Computed values

tetragonal Fe₄CoPdNi₂(100) surface in I4mm, thickness t = 5.4 Å by DFT (r2SCAN) -> surface energy 2.30 J/m2
tetragonal HfIr₅Al₄ in P4/mmm by PET-OMat-S (machine-learned potential) -> volume 14.4 Å³/atom
monoclinic Na₅H₄F in C2/m by MS-B86bl (remark: doubtful: it includes the strain energy of another functional's geometry) -> energy of formation -0.68 eV/atom
trigonal Si₄CGe₃ in P3m1, boron incorporated on the carbon sublattice, 1/4 substitution by DFT (r2SCAN) -> density of states within about 0.4 eV of the Fermi level 0.096 states/eV per atom
alpha-TeO2 in P41212, P substituting for O, 6.25% P by r2SCAN-L -> net spin moment of the cell 1 μB, largest spin moment on one atom 0.340 μB
trigonal Nb₅V₃C₃N₅ in P3m1, oxygen incorporated on the nitrogen sublattice (site 3 of 5), x_O = 5% by DFT (PBEsol) -> density of states within about 0.4 eV of the Fermi level 0.486 states/eV per atom
TiFe6Sn6 in P6/mmm by PBEsol+DMFT (remark: not the ground state) -> largest lasting moment of a d shell in the paramagnet 1.642 μB, largest instantaneous moment of a d shell 2.235 μB
monoclinic Sc₃HfAl₈ in Cm, neutral hafnium antisite on the scandium site (next to 12 Al and 4 Sc), 36-atom simulation cell, with respect to the elemental phases by SevenNet-0 (machine-learned potential) -> defect formation energy 0.17 eV
hexagonal Ag₃Zn₃In(0001) surface in P6₃/m, thickness t = 9.3 Å by DFT (PBEsol) (remark: doubtful) -> density of states within about 0.2 eV of the Fermi level 0.387 states/eV per atom
hexagonal ZrNiCuAl in P-6m2 by MACE-MPA-0 (machine-learned potential) -> lowest optical phonon at the zone centre (negative if imaginary) 109.5 cm⁻¹
HfAg3S4 in P-43m, neutral S vacancy, 32-atom cell by AM05 -> density of states within about 0.4 eV of the Fermi level 0.505 states/eV per atom
ScSb3Se4Te2, Ge substituting for Sb (site 3 of 3) in a sheet, 1 in 6 by DFT (r2SCAN) (remark: doubtful) -> work function 5.94 eV
Ba3SSe2 in P-3m1, N substituting for S, 1 in 4 by DFT (LDA) (remark: doubtful: it includes the strain energy of another functional's geometry) -> substitution energy 4.70 eV
Mg4Zn3 in P6/mmm, Ag substituting for Mg (14-fold site), 1 in 24 by PET-OMAD-S (machine-learned potential) -> substitution energy -0.31 eV
cubic Zn₃N₂, lithium incorporated on the zinc sublattice, 1/24 substitution by DFT (PBEsol) -> substitution energy -0.52 eV
trigonal KAgHfF₆ in P312, neutral helium in an interstitial position, 27-atom simulation cell, with respect to the elemental phases by DFT (PBEsol) -> defect formation energy 0.08 eV
rhombohedral ZnSnF₆ in R-3 by DFT (r2SCAN) -> volume 13.3 Å³/atom; vs measured: volume 13.55 Å³/atom (diffraction)
trigonal ScTlGeBr₆ in P312 by SevenNet-l3i5 (machine-learned potential) -> energy of formation -1.26 eV/atom
hexagonal Hf₄AuGaN₂ in P-6m2 by hybrid DFT (HSE06) -> computed band gap 0.00 eV
ε-Fe₅Al₈, chromium incorporated on the iron sublattice (13-fold site), 1/10 substitution by MS-PBEl -> density of states within about 0.4 eV of the Fermi level 0.407 states/eV per atom, spin polarisation near the Fermi level -30.41 %, largest spin moment on one atom 2.452 μB
tetragonal Zn₃S₂Se in I-4m2 by DFT (r2SCAN) -> lattice constant a 3.877 Å, lattice constant c 16.43 Å
tetragonal Pb₃SnS₂Se₂(110) surface in P4/mmm, thickness t = 14.9 Å by hybrid DFT (HSE06) -> electron affinity 3.46 eV
B6PAs3Sb2 in P3m1, neutral P vacancy, 48-atom cell by PBEsol+SOC -> net spin moment of the cell 1.001 μB, largest orbital moment on one atom, in size 0.000 μB
tetragonal TiPt₅P in P4/mmm by hybrid DFT (HSE06) -> density of states within about 0.4 eV of the Fermi level 0.413 states/eV per atom
monoclinic Hf₅CN₄ in C2/m by DFT (LDA) (remark: doubtful: it includes the strain energy of another functional's geometry) -> energy of formation -2.17 eV/atom
monoclinic ScInGaN₃ in Cc, yttrium incorporated on the scandium sublattice, 1/6 substitution by DFT (r2SCAN) -> lattice constant a 10.34 Å, lattice constant b 5.958 Å, lattice constant c 5.383 Å, mean distance from the doped site to its 4 nearest neighbours 2.237 Å, change in volume per atom 1.301 %
orthorhombic In₃Al₃P₂As₄ in C222, sulfur incorporated on the arsenic sublattice, x_S = 12.5% by hybrid DFT (HSE06) -> computed widest gap near the Fermi level 1.531 eV, computed gap between filled and empty levels 0.000 eV
orthorhombic Nb₄Cu₃ in Cmmm, cobalt incorporated on the copper sublattice, 1/12 substitution by DFT (r2SCAN) -> density of states within about 0.4 eV of the Fermi level 0.878 states/eV per atom
orthorhombic HgZn₄S₄Se(100) surface in Imm2, thickness t = 5.8 Å by DFT (r2SCAN) -> computed band gap 1.94 eV
triclinic Ca₂MoN₃ in P-1 by hybrid DFT (HSE06) -> lattice constant a 5.776 Å, lattice constant b 5.913 Å, lattice constant c 6.490 Å, density 4.014 g/cm³, mean distance to the nearest neighbour 2.024 Å, shortest distance between two atoms 1.793 Å
Heusler MnCo2Si in Fm-3m, Ca substituting for Mn, 1 in 8 by hybrid DFT (HSE06) -> density of states within about 0.4 eV of the Fermi level 0.330 states/eV per atom, spin polarisation near the Fermi level 9.74 %, net spin moment of the cell 35.8 μB, largest spin moment on one atom 3.535 μB
SrCaSi in F-43m by PBEsol+D3(BJ) -> hole mass (harmonic mean over directions) 0.516 m_e